Simulation summary

| Compound | Space group | Case | Theory | Remark | Result | expt. |
|---|---|---|---|---|---|---|
| Cd2Ir3Zr2 | R-3m | - | r²SCAN | doubtful: two programs disagree under PBEsol | lattice constant c 21.74 Å | - |
| Al3InSbAs3 | P3m1 | -1.5% biaxial strain in the (10-10) plane | HSE06 | - | lattice constant c 13.51 Å; density 4.453 g/cm³; mean distance to the nearest neighbour 2.480 Å; shortest distance from Al to its first shell of neighbours 2.437 Å; longest distance from Al to its first shell of neighbours 2.596 Å; strain normal to the (10-10) plane 1.010 % | - |
| stishovite (SiO2) | P42/mnm | -2% uniaxial strain along [100] | r²SCAN | - | lattice constant c 2.681 Å; density 4.306 g/cm³; mean distance to the nearest neighbour 1.763 Å; shortest distance from O to its first shell of neighbours 1.763 Å; longest distance from O to its first shell of neighbours 1.797 Å; mean transverse strain 0.542 % | unstrained SiO2 (stishovite, P42/mnm): a = 4.179, c = 2.665 Å (298 K, X-ray diffraction), density 4.3 g/cm³ (approximate) |
| rhombohedral potassium metaniobate | - | +1.5% uniaxial strain along [1-100] | r²SCAN | - | lattice constant c 6.977 Å; density 4.566 g/cm³; mean distance to the nearest neighbour 2.059 Å; shortest distance from Nb to its first shell of neighbours 1.856 Å; longest distance from Nb to its first shell of neighbours 2.250 Å; mean transverse strain -0.419 % | unstrained KNbO3 (Amm2): density 4.63 g/cm³ (single crystal) |
| niobium(IV) fluoride | I4/mmm | - | r²SCAN+D3(BJ) | doubtful | lattice constant c 7.912 Å | c = 8.162 Å (SnF4 type) |
| ZnCuSr2 | R3m | +3.6% uniaxial strain along [11-20] | r²SCAN | - | lattice constant c 23.75 Å; density 3.812 g/cm³; mean distance to the nearest neighbour 2.840 Å; shortest distance from Zn to its first shell of neighbours 2.495 Å; longest distance from Zn to its first shell of neighbours 2.562 Å; mean transverse strain -1.271 % | - |
| Co4La2AsP3 | Amm2 | - | r²SCAN | doubtful: two programs disagree under PBEsol | lattice constant c 10.79 Å | - |
| HgCdS2 | I-42d | +0.5% biaxial strain in the (100) plane | HSE06 | - | lattice constant c 11.88 Å; density 6.069 g/cm³; mean distance to the nearest neighbour 2.555 Å; shortest distance from S to its first shell of neighbours 2.551 Å; longest distance from S to its first shell of neighbours 2.567 Å; strain normal to the (100) plane -0.726 % | - |
| layered hexagonal MoMgN2 | - | -4.5% biaxial strain in the (10-10) plane | r²SCAN | - | lattice constant c 10.05 Å; density 6.835 g/cm³; mean distance to the nearest neighbour 2.063 Å; shortest distance from Mo to its first shell of neighbours 2.065 Å; longest distance from Mo to its first shell of neighbours 2.134 Å; strain normal to the (10-10) plane 2.316 % | unstrained MoMgN2 (P63/mmc): c = 10.472 Å (powder XRD) |
| GeH | R-3m | - | r²SCAN+D3(BJ) | doubtful | lattice constant c 14.03 Å | - |
| InPt2CdBa | F222 | - | PBEsol | doubtful | lattice constant c 11.91 Å | - |
| Se2S | C2 | -1.2% biaxial strain in the (010) plane | r²SCAN+D3(BJ) | - | lattice constant c 4.750 Å; density 4.042 g/cm³; mean distance to the nearest neighbour 2.224 Å; shortest distance from Se to its first shell of neighbours 2.224 Å; longest distance from Se to its first shell of neighbours 2.377 Å; strain normal to the (010) plane 1.535 % | - |